First-principles data

* antifluorite K2Te: HSE06 hybrid DFT calculated minimum direct energy gap 3.04 eV, calculated band gap with SOC 2.76 eV
* bismuth tin fluoride (Bi11SnF36) [C2]: r²SCAN0 calculated minimum direct energy gap 5.46 eV, D_calc 8.40 g cm⁻³, ΔE vs. competing phases 42 meV atom⁻¹
* lutetium bismuth oxide (LuBiO4) [P4/nbm]: HSE06 hybrid DFT calculated minimum direct energy gap 2.36 eV, calculated band gap with SOC 2.37 eV, D_calc 9.84 g cm⁻³, ΔE vs. competing phases 24 meV atom⁻¹
* lithium thallium magnesium selenide (LiTlMgSe3) [Cm]: r²SCAN+rVV10 calculated minimum direct energy gap 1.45 eV
* Ba3Ge2O7 [I4/mmm]: HSE06 hybrid DFT calculated minimum direct energy gap 3.00 eV
* tetragonal SiS2 [I-42d]: HSE06 hybrid DFT calculated minimum direct energy gap 4.15 eV
* raspite (PbWO4) [P21/c]: HSE06 hybrid DFT calculated minimum direct energy gap 3.95 eV, calculated band gap with SOC 3.75 eV [observed: optical gap = 3.75 eV (6 K, exciton band from reflectance with Kramers-Kronig analysis)]
* Mg4CdSe5 [R3m]: HSE06 hybrid DFT calculated minimum direct energy gap 2.69 eV, calculated band gap with SOC 2.56 eV
* cotunnite-type BaBr2: HSE06 hybrid DFT calculated minimum direct energy gap 5.43 eV
* lithium protactinium sulfide (Li3PaS4) [P2/c]: HSE06 hybrid DFT calculated minimum direct energy gap 2.80 eV, calculated band gap with SOC 2.66 eV
* perovskite SrBiO3: HSE06 hybrid DFT calculated minimum direct energy gap 2.03 eV
* PrSF [P4/nmm]: HSE06 hybrid DFT (remark: 4f levels left out) calculated minimum direct energy gap 2.16 eV [observed: optical gap = 2.6 eV (tetragonal, PbFCl type, diffuse reflectance)]
* Cu2CdGeSe2S2 [Pmn2_1]: r2SCAN meta-GGA calculated minimum direct energy gap 0.58 eV
* indium tin sulfide (In2Sn3S7) [P2_1/m]: HSE06 hybrid DFT calculated minimum direct energy gap 1.02 eV, calculated band gap with SOC 1.02 eV
* KGe2N3 [Cmc2_1]: HSE06 hybrid DFT calculated minimum direct energy gap 3.25 eV
* ordered Mg0.5Hg0.25Cd0.25S [I-42m]: HSE06 hybrid DFT calculated minimum direct energy gap 2.62 eV
* magnesium cadmium oxide (Mg2CdO3) [P-3m1]: HSE06 hybrid DFT calculated minimum direct energy gap 3.83 eV, calculated band gap with SOC 3.67 eV, D_calc 5.49 g cm⁻³, ΔE vs. competing phases 55 meV atom⁻¹
* TiW2O8 [P2/c]: HSE06 hybrid DFT calculated minimum direct energy gap 3.87 eV, calculated band gap with SOC 3.71 eV, D_calc 7.01 g cm⁻³, ΔE vs. competing phases 105 meV atom⁻¹
* MgHfCl6 [P-31c]: HSE06 hybrid DFT calculated minimum direct energy gap 5.49 eV
* cesium calcium phosphide (CsCaP) [P4/nmm]: HSE06 hybrid DFT calculated minimum direct energy gap 2.64 eV, calculated band gap with SOC 2.38 eV
* As2SeS2 [P2_1/c]: HSE06 hybrid DFT calculated minimum direct energy gap 1.96 eV, calculated band gap with SOC 1.83 eV [observed: As2SeS2 (amorphous): optical gap = 2.1 eV]
* GeAs4Te7 [P-3m1]: HSE06 hybrid DFT calculated minimum direct energy gap 0.61 eV, calculated band gap with SOC 0.27 eV
* NaSrSnNbO6 [F-43m]: HSE06 hybrid DFT calculated minimum direct energy gap 5.06 eV, calculated band gap with SOC 5.02 eV
* silver mercury gallium telluride (AgHg2GaTe4) [I-42m]: HSE06 hybrid DFT calculated minimum direct energy gap 0.61 eV